Task: estimate the DFT-PBE result for the (0 0 1) surface of nickel (8.7 Å film).
Answer: net spin moment 0.68 μB per atom

Q: What does MACE-MPA-0 (machine-learned potential) give for the (1 0 0) surface of MgNiF₄ [#65] (13.2 Å film)?
A: The surface formation energy is 0.76 J/m^2.

Q: What does PBE+D3(BJ) give for a nanosheet of CdI2-type hafnium diselenide (4 layers)?
A: The VBM depth below vacuum is 5.43 eV.

Task: estimate the DFT (LDA) result for a nanosheet of 1T-tin diselenide (1 layer).
Answer: VBM depth below vacuum 6.12 eV

Task: estimate the AM05 result for a Bi-on-Zn substitution (BiZn) in BeZnO₂ [#122] (1 in 8).
Answer: energy of substitution 4.84 eV

Q: What does MACE-MPA-0 (machine-learned potential) give for Nb2C [P-3m1]?
A: The volume is 14.1 Å^3/atom.

Task: estimate the MACE-MPA-0 (machine-learned potential) result for HfZrGe2O8 [I-4].
Answer: volume 10.7 Å^3/atom

Q: What does DFT-PBE give for a Ta-on-Zr substitution (TaZr) in HfZr₂Ti₂N₅ [#12] (16.7% Ta)?
A: The average DOS within approximately ±0.4 eV of the Fermi level is 0.416 states/eV per atom.

Task: estimate the DFT-PBE result for palladium.
Answer: volume 15.3 Å^3/atom
Measurements on it find a volume of 14.75 Å³/atom (diffraction).

Q: What does DFT-PBEsol give for the (10-10) surface of Na₂Pt [#194] (4.2 Å film) (remark: doubtful)?
A: The surface formation energy is 0.41 J/m^2.

Task: estimate the PET-OMat-S (machine-learned potential) result for the (11-20) surface of barium hafnium sulfide [#156] (8.9 Å film).
Answer: surface formation energy -0.03 J/m^2

Task: estimate the DFT-PBE result for the (11-20) surface of L11 CoPt [R-3m] (6.8 Å film).
Answer: surface formation energy 1.99 J/m^2

Task: estimate the DFT-r2SCAN result for the (0 1 0) surface of HfWO₄ [#65] (3.5 Å film).
Answer: average DOS within approximately ±0.2 eV of the Fermi level 0.392 states/eV per atom

Q: What does DFT-PBE give for Cd4HgTe5 [Imm2] (remark: without LO-TO splitting)?
A: The ω_max(Γ) is 145 cm^-1.

Q: What does DFT-PBEsol give for the (1 0 0) surface of zirconium silicate [#119] (5.6 Å film)?
A: The surface formation energy is 0.74 J/m^2.

Task: estimate the SevenNet-l3i5 (machine-learned potential) result for the (1 1 0) surface of zinc blende gallium nitride [#216] (6.4 Å film).
Answer: surface formation energy 1.64 J/m^2

Task: estimate the DFT-PBEsol result for Cd2SnO4 [Fd-3m].
Answer: volume 13.9 Å^3/atom
As measured, Cd2SnO4 (Pbam) has a volume of 12.51 Å³/atom (diffraction).

Q: What does DFT (LDA) give for a P-on-Te substitution (PTe) in wurtzite magnesium telluride [#186] (under -0.75% of biaxial strain in the (0001) plane, 12.5% P) (remark: doubtful: the moment doesn't fit the electron count, so bands are partly filled on this k-mesh)?
A: The M_tot per cell is 0.505 μB and the maximum local spin moment is 0.071 μB.

Q: What does HSE06@PBE give for a sheet of In4BrCl3?
A: The VBM depth below vacuum is 5.46 eV.

Q: What does r2SCAN+rVV10 give for a sheet of SnO [Pmn21] (2 layers)?
A: The VBM depth below vacuum is 5.49 eV.
As measured, SnO (P4/nmm) has an ionisation energy of 4.65 eV (film, p-type, measured in air, photoelectron spectroscopy in air).

Q: What does DFT (LDA) give for TiCoSi [Pnma] (remark: doubtful: it includes the strain energy of another functional's geometry)?
A: The formation energy from the elements is -0.89 eV per atom.

Q: What does DFT-PBE give for the (101) surface of CuO [P42/mmc] (5.1 Å film)?
A: The ⟨dNN⟩ is 1.856 Å, the slab thickness between the outermost nuclei is 3.557 Å and the minimum distance between any two atoms is 1.829 Å.

Task: estimate the DFT-PBE result for the (11-20) surface of AlInO₃ [#161] (7.8 Å film).
Answer: surface formation energy 1.16 J/m^2

Q: What does DFT-PBEsol give for a Sn-on-Al substitution (SnAl) in Sc₂GaAlO₆ [#146] (1 in 4)?
A: The lattice parameter along the a axis is 5.184 Å, the lattice parameter c is 13.77 Å, the mean distance between the dopant and its 6 nearest neighbours is 2.183 Å and the relative variation of the volume per atom is 4.710 %.